Ga2CS [R3m, No. 160] by r²SCAN+rVV10 → ΔEf -0.19 eV/atom
anti-bixbyite triberyllium diphosphide by MACE-MPA-0 (machine-learned potential) → ΔEf -0.25 eV/atom
TaNbO5 [C2/m, No. 12] by DFT (PBEsol) (remark: doubtful: it includes the strain energy of another functional's geometry) → ΔEf -2.80 eV/atom
K3NiVO4 [Cmcm] by PBE+U → ΔEf -1.65 eV/atom
InGaSe2 [P-6m2] by PBE+D3(BJ) → ΔEf -0.51 eV/atom
In3AlP3Sb [Amm2] by DFT (PBEsol) (remark: doubtful: it includes the strain energy of another functional's geometry) → ΔEf -0.21 eV/atom
Hf2TiN2O [I4/mmm] by DFT (PBEsol) → ΔEf -2.12 eV/atom
Fe3C2Ge [P63/mmc] by DFT (PBE) (remark: doubtful: it includes the strain energy of another functional's geometry) → ΔEf 0.22 eV/atom
L12 ThRh3 by DFT (r2SCAN) → ΔEf -0.74 eV/atom [measured: formation enthalpy = -241 kJ/mol (high-temperature direct synthesis calorimetry)]
LuNi5 [P6/mmm, No. 191] by DFT (r2SCAN) (remark: doubtful: it includes the strain energy of another functional's geometry) → ΔEf -0.30 eV/atom
TaVWC2 [R3m] by SCAN → ΔEf -0.37 eV/atom
ordered CoSi0.25Ge0.75 [Cm, No. 8] by PBE+rVV10L (remark: doubtful: it includes the strain energy of another functional's geometry) → ΔEf -0.30 eV/atom
ZrTi2Nb2N5 [R3m, No. 160] by PET-MAD-S 1.6 (machine-learned potential) → ΔEf -1.62 eV/atom
ordered HfSn0.5Si0.5O4 [Cmm2, No. 35] by DFT (PBE) → ΔEf -2.74 eV/atom
Li4Fe5Sb3O16 [P1, No. 1] by PBE+U → ΔEf -1.92 eV/atom
Pb2SnTiO6 [Pmm2, No. 25] by SevenNet-l3i5 (machine-learned potential) → ΔEf -1.84 eV/atom